First-principles data

1. Fe3GaO6 (space group R3): r2SCAN+rVV10 theoretical E_gap 1.46 eV
2. 3C-silicon carbide (space group F4̄3m, No. 216): HSE06@PBE theoretical E_gap 2.27 eV; vs measured: band gap = 2.3 eV (β (cubic, 3C))
3. ScB5N6 (space group P-62m), on the lattice of AlB5N6: DFT (LDA) theoretical E_gap 1.99 eV
4. InBAl₂As₄ (space group Pm, No. 6): r2SCANh theoretical E_gap 1.33 eV
5. W₂Ru₃ (space group I4/mmm, No. 139): DFT (LDA) theoretical E_gap 0.00 eV
6. WGeSi (space group Cm, No. 8), uniaxial strain ε = -1.5% along [010]: DFT-r2SCAN theoretical E_gap 0.00 eV
7. HfZr2Nb2N5 (space group R3m), on the lattice of HfTi2Nb2N5: DFT-PBEsol theoretical E_gap 0.00 eV
8. AlPNAs (space group P6̄m2, No. 187), lattice fixed to that of AlBNAs: SCAN theoretical E_gap 0.00 eV
9. ordered Si₀.₅Ge₀.₅ (space group I4̄m2, No. 119), uniaxial strain ε = +2% along [110]: DFT-r2SCAN theoretical E_gap 0.55 eV; vs measured: Si0.5Ge0.5 (alloy, amorphous): optical gap = 1.45 eV (film, hydrogenated a-Si,Ge:H, about 50 at.% Ge, glow discharge, Tauc plot)
10. TiTaO₄ (space group Cmmm, No. 65): MS2 theoretical E_gap 0.00 eV
11. W₂MoO₉ (space group P3̄m1, No. 164), +1.5% (0001) biaxial strain: HSE06@PBE theoretical E_gap 1.91 eV
12. SnGe₃Si₂N₈ (space group Pm, No. 6), uniaxial ε_[100] = -1.5%, ε⊥ = 0: HSE06@PBE theoretical E_gap 3.65 eV
13. Ge₄SSe₂Te (space group Pm, No. 6), Pm configuration, 67% heteroatomic pairs: GLLB-SC theoretical E_gap 1.03 eV
14. LiMgHBr2 (space group P2/m): PBE+U theoretical E_gap 3.72 eV
15. Zn3SeTe2 (space group Imm2): DFT (LDA) theoretical E_gap 0.90 eV
16. Sn5Si7 (space group P3m1), +0.8% biaxial strain in the (10-10) plane: DFT-PBE theoretical E_gap 0.00 eV
17. Ba2SrTi3O9 (space group P4/mmm), -3% uniaxial strain along [100]: DFT-r2SCAN theoretical E_gap 2.16 eV
18. rocksalt zirconium nitride: PW91 theoretical E_gap 0.00 eV; vs measured: band gap = 0 eV (NaCl type, a metal, no gap)
19. NaGeI₃ (space group R3m, No. 160): DFT-PBEsol theoretical E_gap 0.50 eV
20. SeO2 (space group P41212): DFT-PBEsol theoretical E_gap 2.49 eV
21. cubic PZO (space group Pm3̄m, No. 221): DFT (LDA) theoretical E_gap 2.25 eV
22. NbWTi₂O₈ (space group Pm, No. 6), -1% (001) biaxial strain: DFT-r2SCAN theoretical E_gap 0.00 eV
23. PtCd₄ (space group Ccce, No. 68): MS2 theoretical E_gap 0.00 eV
24. La₂CoNi (space group R3m, No. 160), at 4 GPa: WC theoretical E_gap 0.00 eV
25. KLaTi2O6 (space group Fm-3m): DFT-PBE theoretical E_gap 1.74 eV
26. Ag2MnN2 (space group P-3m1): DFT-HSE06 theoretical E_gap 0.00 eV
27. BaEuTi₂O₆ (space group I4̄2m, No. 121): AM05+U theoretical E_gap 0.31 eV
28. ScBa₂TaO₆ (space group Pmm2, No. 25): DFT-HSE06 theoretical E_gap 2.48 eV; vs measured: ScBa2TaO6 (Fm-3m): band gap = 4.66 eV (powder, diffuse reflectance)
29. Pb₂Sn₂SeSTe₂ (space group Pm, No. 6), +1% (001) biaxial strain, out-of-plane dimension fixed: LAK theoretical E_gap 0.71 eV
30. ordered W₀.₅Mo₀.₅Se₂, 2D sheet, lattice fixed to that of WMoS₄: HSE06@PBE theoretical E_gap 1.86 eV
31. WC-type niobium nitride, at 10 GPa: DFT (LDA) theoretical E_gap 0.00 eV; vs measured: NbN (Fm-3m) at ambient pressure: band gap = 0 eV (a metal, no gap)
32. CdSnO₂ (space group P4mm, No. 99): DFT-PBE theoretical E_gap 0.60 eV